According to rev-vdW-DF2, CdSn5O6 in Cmm2, orthorhombic has a V/N of 17.3 Å³/atom.

At the r2SCAN+rVV10 level, Cd2SeTe in R3m (-2% biaxial strain in the (0001) plane) (remark: without LO-TO splitting) shows a top zone-centre optical mode of 182 cm-1.

At the PBE+U level, Rb3GdB2O6 in Pnnm, orthorhombic shows a magnetization M of 0.58 μB per atom.

At the DFT-PBE level, PtNi3 in Cmmm shows a magnetization M of 0.55 μB per atom. In the lab, Ni0.75Pt0.25 (alloy) shows a saturation moment per atom of 0.44 μB.

At the DFT (LDA) level, CuAl4 in C2/m (at 10 GPa) shows a lattice parameter a of 8.896 Å, a lattice parameter b of 2.693 Å, a lattice parameter c of 6.607 Å, a density of 4.204 g/cm^3, an average nearest-neighbour interatomic distance of 2.574 Å and a Cu-site bond length averaged over the 12 nearest neighbours of 2.636 Å.

At the PBE+D3(BJ) level, S in P3_221, trigonal (uniaxial strain ε = -1.5% along [1-100]) (remark: doubtful) shows a lattice parameter a of 4.239 Å.

According to DFT-PBE, cubic CdSe in F-43m, cubic (uniaxial strain ε = +3% along [001]) has a lowest q = 0 optical phonon frequency ν_opt (minus sign if imaginary) of 152.9 cm-1.

According to TPSS, Ti3Pt2CuAl6 in Imm2, orthorhombic (+3% (010) biaxial strain) has a V/N of 15.5 Å³/atom.

According to DFT-PBE, FeNi2O3 in P-3m1, trigonal (remark: doubtful) has a magnetization M of 1.33 μB per atom.

At the PBE+D3(BJ) level, VSe2 in P-3m1 (+2.25% shear strain between [11-20] and [1-100]) shows an average nearest-neighbour interatomic distance of 2.462 Å, a minimum first-shell coordination distance d_min of Se of 2.462 Å and a longest center-to-vertex distance in the Se coordination polyhedron of 2.480 Å.

According to PBE+U, Cu2Fe2Nb2O9 in P-3c1 has a calculated k-mesh bandgap (can be wider than the actual bandgap, values under 0.1 eV given as 0) of 0.69 eV.

At the MACE-MPA-0 (machine-learned potential) level, ScSn2NbO6 in P4/mmm, tetragonal shows a V/N of 13.9 Å³/atom.

At the DFT-PBEsol level, Pb3Ge5 in P3m1, trigonal shows a V/N of 27.9 Å³/atom.

According to DFT-r2SCAN, K2ZrWS6 in P4/mmm, tetragonal (remark: doubtful: it includes the strain energy of another functional's geometry) has a formation enthalpy of -1.07 eV per atom.

According to SevenNet-0 (machine-learned potential), CaMgAsCl in Pmm2, orthorhombic has a V/N of 25.2 Å³/atom.

According to r2SCAN+rVV10+SOC, NbWMo2S8 in P-6m2, hexagonal has a DOS within ~0.4 eV of E_F of 0.182 states/eV per atom.

At the DFT-PBE level, ZrTaSi2 in Pmm2, orthorhombic shows a density of 8.039 g/cm^3, an average nearest-neighbour interatomic distance of 2.670 Å, a lattice parameter a of 3.745 Å, a lattice parameter b of 3.804 Å, a lattice parameter c of 4.761 Å and a Zr-site bond length averaged over the 12 nearest neighbours of 2.915 Å.

At the EAM (force field) level, theta-Al2Cu (+1% (001) biaxial strain) shows a V/N of 14.9 Å³/atom. Experiment gives unstrained Al2Cu (I4/mcm) a volume of 14.96 Å³/atom (diffraction).

At the DFT-PBEsol level, Sr4SeS3 in Pm-3m, cubic (remark: without LO-TO splitting) shows a top zone-centre optical mode of 200 cm-1.

At the SevenNet-l3i5 (machine-learned potential) level, AlNbCo6 in P4/mmm, tetragonal shows a Voigt–Reuss–Hill shear modulus of 68.06 GPa, a VRH Young's modulus of 182.7 GPa, an elastic tensor component C11 of 240.5 GPa, an elastic tensor component C12 of 157.3 GPa, an elastic tensor component C13 of 174.7 GPa and an elastic tensor component C33 of 243.1 GPa.

At the DFT-PBE level, Sn3SeTe2 in P-3m1 (at 4 GPa) (remark: without LO-TO splitting) shows a top zone-centre optical mode of 152 cm-1.

According to DFT-PBE, orthorhombic MgSiN2 in Pna21 (-0.8% biaxial strain in the (001) plane) has a longest center-to-vertex distance in the Mg coordination polyhedron of 2.128 Å and a strain along the (001) plane normal of 0.445 %.

At the PBE+D3(BJ) level, In2Ga2Se3Te in P3m1, trigonal (remark: doubtful: the gap is so narrow that the bands may be inverted) shows an electron band mass of 0.06 mₑ.

According to PET-MAD-S 1.6 (machine-learned potential), SnGeSi4 in Imm2, orthorhombic has a lowest q = 0 optical phonon frequency ν_opt (minus sign if imaginary) of 82.27 cm-1.

According to DFT-PBEsol, AuCr2GaO4 in C2/m, monoclinic (remark: not the ground state) has a magnetization M of 0.71 μB per atom.

At the DFT-r2SCAN level, PbSrSn2Se6 in Imm2, orthorhombic (remark: doubtful: the gap is so narrow that the bands may be crossed or inverted) shows a calculated direct gap E_g,dir of 0.324 eV.

At the PBE+D3(BJ) level, LiAsI4 in C2/m shows a lowest q = 0 optical phonon frequency ν_opt (minus sign if imaginary) of 44.59 cm-1, a mean electronic dielectric constant ε_∞ of 7.635 and a directionally averaged long-wavelength refractive index of 2.763.

According to DFT-r2SCAN, GaBN2 in P3m1, trigonal has a calculated direct gap E_g,dir of 3.789 eV.

At the DFT-PBE level, HfVMn in Imma, orthorhombic (uniaxial strain ε = +2% along [001]) shows a V/N of 15.3 Å³/atom.

At the DFT-PBE level, CsLaTi2O6 in P4/mmm (remark: doubtful) shows a direction-averaged hole mass m_h (harmonic mean) of 1.685 mₑ.

According to DFT-r2SCAN, AgTl4 in Im-3m (at 2 GPa) (remark: doubtful) has a DOS within ~0.2 eV of E_F of 0.439 states/eV per atom.

According to SevenNet-0 (machine-learned potential), MoTiB2 in I41md has a bulk modulus B of 256 GPa.